[r2SCAN] CsIn₄I₅ (R3̄m): volume = 45 Å³ per atom
[MACE-MPA-0 (machine-learned potential)] BaIrIn₂ (Cmcm): volume = 27 Å³ per atom [observed: volume 25.71 Å³/atom (diffraction)]
[PBEsol] K₂MnF₄ (Fmmm): volume = 16 Å³ per atom
[PBEsol] ZnSiO₃ (Ibam), +2% uniaxial deformation along [001]: volume = 14 Å³ per atom [observed: unstrained ZnSiO3 (C2/c): volume 11.05 Å³/atom (diffraction)]
[PBEsol] ScBi2SeS3Cl (Cm), +1.5% biaxial strain in the (001) plane (remark: doubtful: it relaxed to a cell whose proportions differ from the given one's by over 8%): volume = 23 Å³ per atom
[PBEsol] B19 MoRh, (100) in-plane biaxial strain of +1%: volume = 14 Å³ per atom
[MACE-MPA-0 (machine-learned potential)] PbTe₂ (I4/mcm): volume = 35 Å³ per atom
[HSEsol] In₃Se (R3̄m): volume = 26 Å³ per atom
[MACE-MPA-0 (machine-learned potential)] CrSi₂ (P4/mmm) (remark: not the ground state): volume = 14 Å³ per atom [observed: CrSi2 (P6422): volume 12.02 Å³/atom (diffraction)]
[r²SCAN+D3(BJ)] Zr₃AlN (Cmcm), +1.5% uniaxial deformation along [001]: volume = 17 Å³ per atom
[MACE-MPA-0 (machine-learned potential)] Li₂UO₄ (Cmmm) (remark: doubtful: it relaxed to a cell whose proportions differ from the given one's by over 8%): volume = 13 Å³ per atom [observed: Li2UO4 (Pnma): volume 11.73 Å³/atom (diffraction)]
[r2SCAN] Pb3SnHgTe5 (R3m): volume = 33 Å³ per atom